DFT results

Crystal & Symmetry & System & Method & Result & lab value \\
\hline
ReNb$_2$Ta & Immm & - & r2SCAN meta-GGA & ρ 13.50 g cm⁻³; energy relative to competing phases -1 meV per atom; cohesive energy (E$_{coh}$) 7.30 eV per atom; total DOS at the Fermi energy 0.59 per eV per atom & - \\
BiKO$_2$ & C2/c & - & HSE06 hybrid DFT & cell volume per atom 19.7 Å3/atom & volume 18.92 Å³/atom (diffraction) \\
galena (lead monosulfide) & - & - & r2SCAN meta-GGA & computed lowest direct bandgap 0.69 eV; computed energy gap including spin-orbit interaction 0.20 eV & smallest direct gap 0.41 eV (rocksalt, 300 K), band gap 0.41 eV (cubic, 298 K) \\
Nb$_3$Se$_4$ & P6$_3$/m & - & r2SCAN meta-GGA & B$_0$ 77 GPa & - \\
ZnCd$_2$O$_3$ (010) & Imm2 & - & r2SCAN meta-GGA & surface formation energy 1.00 J m-2 & - \\
Ga$_2$Ni$_2$Sr & Fddd & - & r2SCAN meta-GGA & E$_f$ -0.41 eV per atom & - \\
copper(II) gallate & I4$_1$/amd & - & r²SCAN+U & ρ 6.20 g cm⁻³; energy relative to competing phases 51 meV per atom & CuGa2O4 (spinel, Fd-3m): density 6.17 g/cm³ (X-ray density) \\
PbHgCa & P6$_3$/mmc & - & r²SCAN+rVV10 & cell volume per atom 27.5 Å3/atom & volume 25.62 Å³/atom (diffraction) \\
Y2Ti3O9 & Pnma & - & HSEsol & E$_f$ -3.50 eV per atom & - \\
AlGa$_7$O$_{12}$ & P-1 & $\mathrm{Au_{i}}$ & r²SCAN, against HSE06's band edges & energy separation between the deepest defect level and the nearest band edge 1.01 eV & - \\
Ti2In2N & R-3m & - & r²SCAN, Reuss's bound at 300 K & B$_R$ (300 K, r2SCAN) 108.5 GPa & - \\
CoNbB$_2$ & Pnma & - & DFT (PBEsol) & total magnetic moment per atom 0.00 μB per atom & - \\